DFT results

Within DFT-PBE, 2H-NbLiS2 [P6_3/mmc] is found to have a lattice constant a of 3.371 Å and a unit-cell edge length c of 12.91 Å. As measured, NbLiS2 (P63/mmc) has a = 3.331, c = 12.9 Å (diffraction). Within DFT-PBE, Cs7K5In2As6 [Pm] is found to have a ρ of 3.547 g/cm3, an average nearest-neighbor distance of 3.168 Å, a lattice constant a of 10.35 Å, a lattice parameter b of 6.337 Å, a unit-cell edge length c of 12.96 Å and a β (conventional cell) of 96.63 °. Within vdW-DF-cx, a neutral Y-on-Ta antisite (site 2 of 2) in LaYTa2O8 [P2] (24-atom cell) is found to have a total magnetic moment per cell of 0.002 Bohr magnetons and a largest atomic spin magnetic moment of 0.000 Bohr magnetons. Cd6Te5Se [Cm] was studied in PET-OMat-S (machine-learned potential), where its bulk modulus equals 36 GPa. A (1 1 0) slab of Co [Fm-3m] (thickness t = 6.1 Å) was studied in CHGNet 0.3.0 (machine-learned potential), where its surface energy σ equals 1.76 J m-2. In experiments on Co (Fm-3m), the mean surface energy is 2.282 J/m² (high temperature, near melting point). Within DFT-PBEsol, a (1 0 0) slab of matlockite-type BaFCl (thickness t = 8.7 Å) is found to have a calculated energy gap of 5.21 eV. Within PBE+D4, a (3 1 1) slab of SrH2 [Fm-3m] (thickness t = 10.6 Å) is found to have a valence band maximum below the vacuum level of 3.76 eV. Within RPBE, Sn at the In position (Sn_In) in InCuF4 [C2/m] (site fraction 1/5) (remark: doubtful: it includes the strain energy of another functional's geometry) is found to have a substitutional energy of -0.09 eV. Within HSE06@PBE, neutral antisite Cd on the Te sublattice (Cd_Te) (site 3 of 3) in ordered CdSe0.4Te0.6 [Cm] (periodic cell with 30 atoms) (remark: doubtful) is found to have a calculated largest Eg near the Fermi energy of 0.734 eV. When undoped CdSe0.4Te0.6 (alloy) is measured, the band gap is 1.32 eV (minimum of gap versus composition). Within PET-OMAD-S (machine-learned potential), Sb at the Ge position (Sb_Ge) (site 2 of 7) in ordered Si0.5Ge0.5 [Cm] (site fraction 1/21) is found to have a substitutional energy of 0.86 eV. A (11-20) slab of ordered Cd0.5Zn0.5Se0.5Te0.5 [R3m] (thickness t = 8.6 Å) was studied in DFT-r2SCAN, where its surface energy σ equals 0.33 J m-2. A neutral O monovacancy (V_O) (next to 2 Cd and 4 Mg) in ordered Mg0.5Cd0.25Zn0.25O [P4/mmm] (32-site supercell, all Δμ = 0 relative to the elemental phases) was studied in SevenNet-l3i5+D3(BJ) (machine-learned potential), where its formation enthalpy equals 4.20 eV. N at the O position (N_O) (next to 2 Nb) in NbZrO4 [P-4m2] (site fraction 1/16) was studied in DFT-PBE, where its lattice constant a equals 3.587 Å, its unit-cell edge length c equals 5.219 Å, its mean dopant–neighbour distance over the 2 closest atoms equals 1.973 Å and its volumetric strain based on volume per atom equals 0.412 %. Sb at the Pb position (Sb_Pb) (4-fold site) in Ti2ZrPb3O9 [Pm] (site fraction 1/6) was studied in DFT-HSE06, where its calculated largest Eg near the Fermi energy equals 2.726 eV, its calculated energy separation between the highest filled and lowest empty states equals 0.348 eV and its largest atomic spin magnetic moment equals 0.426 Bohr magnetons. Within PET-OMat-S (machine-learned potential), Si3SnGe2 [Cm] is found to have a bulk modulus of 64 GPa. Hf2Ti3N5 [R-3m] was studied in DFT-PBE, where its DOS within ~0.4 eV of EF equals 0.391 states/eV per atom.